Calculated properties

According to LDA, ordered Hf0.5Zr0.5 (P-6m2) (under an applied pressure of 3 GPa) has a mean density of states in a window of roughly ±0.2 eV centred on EF of 0.938 states/eV per atom and an average vF of 2.970 10⁵ m/s. According to PBEsol, rutile vanadium(IV) oxide (P42/mnm) has a mean density of states in a window of roughly ±0.2 eV centred on EF of 0.502 states/eV per atom and a spin polarisation in the vicinity of the Fermi level of 82.88 %. According to PBEsol, RuSi (ruthenium monosilicide) (Fm-3m) (remark: doubtful) has a mean density of states in a window of roughly ±0.2 eV centred on EF of 0.335 states/eV per atom. At the optB88-vdW level, NbTi5 (Pmmm) ((010) biaxial strain, ε = +2.4%) shows a mean density of states in a window of roughly ±0.2 eV centred on EF of 2.027 states/eV per atom and a mean in-plane stress (negative in compression) of 0.066 GPa. At the PBE level, NiReP (F-43m) shows a mean density of states in a window of roughly ±0.2 eV centred on EF of 1.039 states/eV per atom and an average vF of 2.146 10⁵ m/s. At the PBEsol level, Al2Ni (P-3m1) shows a mean density of states in a window of roughly ±0.2 eV centred on EF of 0.421 states/eV per atom. According to PBE, OsMnTi2 (Fm-3m) (under an applied pressure of 1.5 GPa) has a mean density of states in a window of roughly ±0.2 eV centred on EF of 0.650 states/eV per atom, an average vF of 4.317 10⁵ m/s, a spin polarisation in the vicinity of the Fermi level of -31.56 % and a largest local magnetic moment (spin contribution) of 0.711 μ_B. According to optB88-vdW, In2NAs (R3m) ((11-20) biaxial strain, ε = -1.5%) has a mean density of states in a window of roughly ±0.2 eV centred on EF of 0.189 states/eV per atom. According to vdW-DF-C09, VMoO5 (I4mm) has a mean density of states in a window of roughly ±0.2 eV centred on EF of 0.285 states/eV per atom. At the WC level, MoGeSi (Cmcm) (remark: doubtful) shows a mean density of states in a window of roughly ±0.2 eV centred on EF of 0.139 states/eV per atom. At the PBE level, Fe2BiMnO6 (R3) (under an applied pressure of 3 GPa) shows a mean density of states in a window of roughly ±0.2 eV centred on EF of 0.600 states/eV per atom, a spin polarisation in the vicinity of the Fermi level of 7.39 % and a largest local magnetic moment (spin contribution) of 3.622 μ_B. According to MS2, LaCo2Ge2 (I4/mmm) has a mean density of states in a window of roughly ±0.2 eV centred on EF of 0.452 states/eV per atom. According to r2SCAN+rVV10, Cu5Ir (R-3m) has a mean density of states in a window of roughly ±0.2 eV centred on EF of 0.559 states/eV per atom. According to r²SCAN, Al5Hf3 (Pmmm) has a mean density of states in a window of roughly ±0.2 eV centred on EF of 0.430 states/eV per atom. According to AM05, Ni3PdGe2Si2 (Pm) ((010) biaxial strain, ε∥ = +1.5%, ε⊥ = 0) has a mean density of states in a window of roughly ±0.2 eV centred on EF of 0.322 states/eV per atom. At the r²SCAN level, Ru (ruthenium metal) (Fm-3m) shows a mean density of states in a window of roughly ±0.2 eV centred on EF of 1.038 states/eV per atom and an average vF of 7.046 10⁵ m/s. At the PBE level, NiPt3Ge2Si2 (Pm) shows a mean density of states in a window of roughly ±0.2 eV centred on EF of 0.302 states/eV per atom. At the optB88-vdW level, NbSiC2 (P63mc) (under an applied pressure of 5 GPa) shows a mean density of states in a window of roughly ±0.2 eV centred on EF of 0.453 states/eV per atom. According to RPBE, GeSi3C6 (Cm) has a mean density of states in a window of roughly ±0.2 eV centred on EF of 0.160 states/eV per atom. At the PBEsol level, AlB4N3P2 (Cm) shows a mean density of states in a window of roughly ±0.2 eV centred on EF of 0.149 states/eV per atom. At the r²SCAN level, CoHfSi2 (Pmmm) shows a mean density of states in a window of roughly ±0.2 eV centred on EF of 0.533 states/eV per atom and an average vF of 4.384 10⁵ m/s. According to PBE+D3(BJ), SbNbS4 (Cm) has a mean density of states in a window of roughly ±0.2 eV centred on EF of 0.241 states/eV per atom. According to PBEsol, Ni2RuSi6 (I4/mmm) (under an applied pressure of 4.5 GPa) has a mean density of states in a window of roughly ±0.2 eV centred on EF of 0.281 states/eV per atom. At the r²SCAN level, Zr2PtNi (P4/mmm) shows a mean density of states in a window of roughly ±0.2 eV centred on EF of 1.038 states/eV per atom and an average vF of 4.212 10⁵ m/s. According to BLYP, PbNiPd (P4/nmm) (in the PdNiGe lattice) has a mean density of states in a window of roughly ±0.2 eV centred on EF of 0.225 states/eV per atom. At the PBE level, Pt2IrNiSi4 (Pm) (+3% uniaxial strain along [001]) shows a mean density of states in a window of roughly ±0.2 eV centred on EF of 0.267 states/eV per atom, a strain energy Es of 7.926 meV atom⁻¹ and a uniaxial stress (+ tensile, − compressive) of 5.815 GPa. At the PBE level, fcc platinum shows a mean density of states in a window of roughly ±0.2 eV centred on EF of 1.893 states/eV per atom, an average vF of 4.003 10⁵ m/s, a Hill shear modulus of 58.14 GPa, a VRH Young's modulus of 161.7 GPa, a single-crystal elastic constant C11 of 303.0 GPa and a single-crystal elastic constant C12 of 216.9 GPa. Experimentally, Pt (Fm-3m) has a shear modulus of 61 GPa (fcc, commercial purity), a Young's modulus of 171 GPa (face-centered cubic), a C11 of 348.7 GPa (single crystal, 300 K, inelastic X-ray scattering) and a C12 of 251 GPa (cubic, single crystal, 298 K). At the r²SCAN level, Ta (tantalum metal) (Im-3m) (under an applied pressure of 2 GPa) shows a mean density of states in a window of roughly ±0.2 eV centred on EF of 1.242 states/eV per atom, an average vF of 6.245 10⁵ m/s, a Hill shear modulus of 72.02 GPa, a VRH Young's modulus of 194.0 GPa, a single-crystal elastic constant C11 of 290.8 GPa and a single-crystal elastic constant C12 of 171.4 GPa. As measured, Ta (Im-3m) at ambient pressure has a C12 of 161 GPa (single crystal, 300 K). As measured, Ta (bcc (A2), Im-3m) at ambient pressure has a shear modulus of 69 GPa. As measured, Ta (bcc, Im-3m) at ambient pressure has a Young's modulus of 186.2 GPa and a C11 of 262 GPa. At the LDA level, MoTaCSi (R3m) shows a mean density of states in a window of roughly ±0.2 eV centred on EF of 0.812 states/eV per atom and an average vF of 3.744 10⁵ m/s. At the PBEsol level, NiCo5Fe4 (Cmmm) shows a mean density of states in a window of roughly ±0.2 eV centred on EF of 0.984 states/eV per atom, a spin polarisation in the vicinity of the Fermi level of -63.12 % and a largest local magnetic moment (spin contribution) of 2.560 μ_B. According to RPBE+D3, Sb2Te3 (antimony tritelluride) (C2/c) (under an applied pressure of 2 GPa) (remark: doubtful) has a mean density of states in a window of roughly ±0.2 eV centred on EF of 0.386 states/eV per atom. According to LAK, Ru2Pd2GeSi3 (Pm) has a mean density of states in a window of roughly ±0.2 eV centred on EF of 0.238 states/eV per atom.